First-principles data

Q: What does PBE force theorem, Monte Carlo give for Mn2Co5Sb (I4_1/amd) (transition: Curie)?
A: The force-theorem Curie point is 1092 K.

Q: What does r2SCAN give for Ho6RuAu2 (P-62m) (remark: 4f moments left out)?
A: The magnetic moment is 0.0 Bohr magnetons per atom.

Task: estimate the HSE06 result for lithium orthoniobate (P-43m).
Answer: calculated minimum direct band gap 7.17 eV, theoretical density 3.25 g/cc and formation energy ΔEcp relative to the most competing phases 31 meV/atom

Task: estimate the r²SCAN+U+rVV10 result for MnTi2Cl6 (C2/m).
Answer: theoretical density 2.93 g/cc and formation energy ΔEcp relative to the most competing phases 0 meV/atom

Q: What does HSE06 give for Bi2S2BrCl (Pmm2)?
A: The calculated minimum direct band gap is 2.29 eV.

Q: What does r2SCAN give for Mn2SnS4 (Cmmm)?
A: The magnetic moment is 0.0 Bohr magnetons per atom.

Q: What does r2SCAN give for PmMg15Pb8 (F-43m) (remark: 4f moments left out)?
A: The magnetic moment is 0.0 Bohr magnetons per atom.

As measured, DyH2 (Fm-3m) has a volume of 11.72 Å³/atom (diffraction).
Task: estimate the PBE result for beta-dysprosium dihydride.
Answer: average volume per atom 12 A^3/atom

Q: What does r2SCAN give for YNi4Hg (F-43m)?
A: The average volume per atom is 14 A^3/atom.

Q: What does the learned potential PET-OMATPES, at its own relaxed structure and not DFT's give for Ni4Ge4S11 (I-4m2)?
A: The volume V after geometry optimisation with a machine-learned force field is 20.37 A^3/atom, the formation energy from a machine learning potential at its own optimized geometries is -0.321 eV per atom and the ΔE_MLIP vs. competing phases (all phases MLIP-relaxed) is 105 meV/atom.

Task: estimate the r2SCAN result for a (11-21)-oriented Y2PdSi3 surface (P6/mmm).
Answer: surface energy 1.4 J/m²

Task: estimate the r2SCAN result for Li4RhOsO6 (C2).
Answer: average volume per atom 9 A^3/atom